Mg2Mn2CrO8 (C2/m, No. 12) by r2SCAN+U -> E_form -2.2 eV per atom
Ti5O7 (C2/m, No. 12) by r2SCAN -> net magnetization 0.0 μB per atom
cesium tetrafluoroaluminate (C2/c, No. 15) by r2SCAN -> mean atomic volume 18 Å³ per atom; vs observed: CsAlF4 (P-62m): volume 16.12 Å³/atom (diffraction)
ErPd2In (Fm-3m, No. 225) by PBE -> E_form -0.8 eV per atom
HgGaBS4 (I-4, No. 82) by r2SCAN+rVV10 -> net magnetization 0.0 μB per atom
BaSe3 (P-421m) by r2SCAN+rVV10 -> density 5.52 g/cm³, energy above the convex hull of competing phases -43 meV per atom, atomisation energy per atom 3.85 eV per atom; vs observed: density 5.52 g/cm³ (BaS3 type, X-ray powder diffraction)
CuInF6 (Pnn2, No. 34), element: Li by r2SCAN -> average binding energy of interstitial Li 5.39 eV per atom, average Li intercalation voltage 5.39 V, volumetric strain ΔV/V_0 due to filling with Li 2.4 %, lithium uptake in atoms per formula unit 1, E_hull of the Li-filled phase (that phase excluded from the hull) 24 meV per atom
Cs3V2Cl9 (P-3m1, No. 164) by r2SCAN+rVV10 -> E_form -2.0 eV per atom
monoclinic Sr2CaWO6 by HSE06 -> calculated smallest direct band-gap energy E_g,dir 4.70 eV; vs observed: band gap 3.6 eV (powder, diffuse reflectance)
CsNaO (R-3m) by rev-vdW-DF2 -> density 4.06 g/cm³, energy above the convex hull of competing phases 13 meV per atom
KNbF6 (P-31c) by r2SCAN -> density 2.36 g/cm³, energy above the convex hull of competing phases 14 meV per atom, atomisation energy per atom 4.96 eV per atom
cristobalite-type boron phosphate by HSE06 -> calculated smallest direct band-gap energy E_g,dir 9.63 eV, density 2.73 g/cm³, energy above the convex hull of competing phases -199 meV per atom; vs observed: density 2.81 g/cm³
Gd3BSb (Pm-3m, No. 221) by r2SCAN -> E_form -0.6 eV per atom
TmPtBi (F-43m, No. 216) by r2SCAN -> E_form -1.2 eV per atom
Au2ReCl6 (C2/m) by r2SCAN+rVV10 -> density 5.98 g/cm³, energy above the convex hull of competing phases 47 meV per atom, atomisation energy per atom 3.21 eV per atom
magnesium dichloride (P-31m, No. 162) by r2SCANh -> E_form -2.1 eV per atom; vs observed: MgCl2 (R-3m): formation enthalpy -639.5 kJ/mol
Hg3MnS2F6 (P-3m1, No. 164) by r2SCAN+rVV10 -> mean atomic volume 18 Å³ per atom
Li5TlSe3 (Cm, No. 8) by HSEsol -> E_form -1.1 eV per atom
MnMoO4·H2O (P-1) by r2SCAN+U+rVV10 -> maximum local magnetic moment 4.19 μB, magnetic polarization J 0.00 T, ferromagnetic stabilization energy relative to the lowest competing magnetic order -4 meV per magnetic atom
sodium hexafluorophosphate (P-31c, No. 163) by r2SCAN -> density 2.80 g/cm³, energy above the convex hull of competing phases -124 meV per atom, atomisation energy per atom 4.17 eV per atom; vs observed: NaPF6 (cubic, Fm-3m): density 2.505 g/cm³
CeFe5Al4 (R-3m, No. 166) by PBE -> mean atomic volume 13 Å³ per atom
GeC3P (C2/m, No. 12) by r2SCAN+rVV10 -> net magnetization 0.0 μB per atom
2H-molybdenum diselenide (P6_3/mmc, No. 194) by r2SCAN+rVV10 -> density 6.81 g/cm³, energy above the convex hull of competing phases -241 meV per atom, atomisation energy per atom 4.56 eV per atom; vs observed: density 6.9 g/cm³ (2H), cohesive energy 4.55 eV per atom (heats of formation)
InCrF3 (I4/mcm, No. 140) by r2SCAN+U -> calculated smallest direct band-gap energy E_g,dir 1.47 eV